According to vdW-DF3-opt1, ZnIn2Se4 in P-42m has a bulk modulus of 40 GPa.

According to SevenNet-l3i5 (machine-learned potential), AsNiSe in Pmn2₁, no. 31 has a volume of 17.4 Å³ per atom. Experimentally, AsNiSe (P213) has a volume of 16.66 Å³/atom (diffraction).